Formula  Space group  Case  observed  Theory  Remark  Result
Rb6OTe2  P-3m1, trigonal  -  -  vdW-DF3-opt2  -  calculated minimum vertical band gap 1.319 eV
SrThF6  Fm-3m  -  -  HSE06  -  calculated minimum vertical band gap 8.780 eV
Sr2AuBiO6  C2/m, monoclinic  -0.8% biaxial strain in the (010) plane  -  HISS  -  calculated minimum vertical band gap 3.701 eV
ScGaAlN3  I4mm, tetragonal  -0.8% uniaxial strain along [001]  -  HSE06  -  calculated minimum vertical band gap 1.983 eV
4H-Ge  -  -2.4% uniaxial strain along [11-20]  -  HSE06  -  calculated minimum vertical band gap 0.548 eV; strain energy E_s 6.138 meV atom⁻¹; uniaxial stress (+ tensile, − compressive) -3.623 GPa
ordered Sn0.1Ge0.3Si0.6  I-4m2, tetragonal  -2% uniaxial strain along [110]  -  HSE06  -  calculated minimum vertical band gap 0.805 eV; strain energy E_s 3.124 meV atom⁻¹; uniaxial stress (+ tensile, − compressive) -2.223 GPa
ordered Ge0.5Si0.5C  P-4m2, tetragonal  +3% biaxial strain in the (001) plane  -  RS-DDH  -  calculated minimum vertical band gap 2.533 eV
ScGa4AlSb6  P3m1, trigonal  -  -  HSE06  -  calculated minimum vertical band gap 1.038 eV
Cs4ZnP2  R-3m, rhombohedral  +1.6% biaxial strain in the (0001) plane, other dimensions held  -  r2SCAN  -  calculated minimum vertical band gap 1.364 eV
Ag2HgSnS4  I-42m, tetragonal  -0.5% uniaxial strain along [001]  unstrained Ag2HgSnS4 (wurtzite-stannite, Pmn21): band gap = 1.32 eV  r2SCAN  -  calculated minimum vertical band gap 0.295 eV
Cu2CdSnSeTe3  Cm, monoclinic  -3% uniaxial strain along [010]  -  HSE06  doubtful  calculated minimum vertical band gap 0.645 eV
CuAl2Se3Cl  Cm, monoclinic  -  -  HSE06  -  calculated minimum vertical band gap 2.554 eV
HgSiF6  R-3, rhombohedral  -  -  HSE06  -  calculated minimum vertical band gap 5.560 eV
AlGaSe5  I-4  at 2 GPa  -  HSE12s  -  calculated minimum vertical band gap 2.496 eV
hawleyite (CdS)  -  +3% biaxial strain in the (111) plane, other dimensions held  unstrained CdS (sphalerite, F-43m): band gap = 2.42 eV (298 K)  HSE06  -  calculated minimum vertical band gap 1.835 eV
Hg3ZnS3Se  P3m1, trigonal  on the lattice of Cd3ZnS3Se  -  mTASK  -  calculated minimum vertical band gap 0.630 eV
CoSF  P3m1  on the lattice of IrSF  -  r²SCAN+rVV10  -  calculated minimum vertical band gap 1.410 eV
Na4HF3  Pm-3m, cubic  -  -  HSE06  -  calculated minimum vertical band gap 6.944 eV
Cs2SnCl4Br2  I4/mmm, tetragonal  -  -  PBEsol  -  calculated minimum vertical band gap 1.958 eV
CsAlC2S6  R-3  -  -  HSE12s  -  calculated minimum vertical band gap 1.936 eV
Cs2POF5  I4mm  -  -  GW (G₀W₀@r²SCAN)  -  calculated minimum vertical band gap 8.074 eV
chalcostibite CuSbS2  -  -2.4% biaxial strain in the (001) plane, other dimensions held  unstrained CuSbS2 (orthorhombic chalcostibite, Pnma): smallest direct gap = 1.41 eV (powder, UV-VIS-NIR diffuse reflectance)  r2SCAN  -  calculated minimum vertical band gap 1.220 eV
Cs3Rb2CuSb2  R-3m, rhombohedral  +1.5% shear strain between [0001] and [11-20]  -  rev-vdW-DF2  -  calculated minimum vertical band gap 1.103 eV
YLuV2Se8  I-4  +0.75% biaxial strain in the (001) plane  -  PBEsol  doubtful: the gap is so narrow that the bands may be crossed or inverted  calculated minimum vertical band gap 0.085 eV
Sc2TaNbSe8  C2, monoclinic  -  -  HSE06  doubtful  calculated minimum vertical band gap 0.674 eV
SnGe3Se8  P-4  -  -  LDA  -  calculated minimum vertical band gap 1.260 eV
wurtzite-stannite Cu2CdSiSe4  -  +2% uniaxial strain along [100], other dimensions held  -  HSE06  -  calculated minimum vertical band gap 1.513 eV; strain energy E_s 2.721 meV atom⁻¹; uniaxial stress (+ tensile, − compressive) 1.891 GPa
Sr3Al2O6  I4/mmm, tetragonal  -  Sr3Al2O6 (Pa-3): band gap = 6.3 eV  HSE06  -  calculated minimum vertical band gap 3.862 eV
Ru2Ge3  P-4c2, tetragonal  +3% biaxial strain in the (001) plane, other dimensions held  unstrained Ru2Ge3 (tetragonal (high-temperature), P-4c2): band gap = 0.34 eV (high-temperature phase, from resistivity, resistivity vs temperature)  HSE06  -  calculated minimum vertical band gap 0.667 eV; strain energy E_s 36.67 meV atom⁻¹; avg. in-plane stress (+ = tension) 12.15 GPa
orthorhombic tridymite (SiO2)  C222_1, orthorhombic  +0.5% biaxial strain in the (001) plane  unstrained SiO2 (P42/mnm): optical gap = 8.75 eV (single crystal, 290 K, optical absorption threshold)  r²SCAN+rVV10  -  calculated minimum vertical band gap 6.247 eV
Mg2SnPbS2Se2  Cm, monoclinic  -2% uniaxial strain along [001]  -  HSE06  -  calculated minimum vertical band gap 1.968 eV
2H-SiC  P6_3mc, hexagonal  +2.4% biaxial strain in the (11-20) plane  unstrained SiC (cubic, F-43m): smallest direct gap = 6.0 eV (300 K)  r²SCAN0  -  calculated minimum vertical band gap 6.068 eV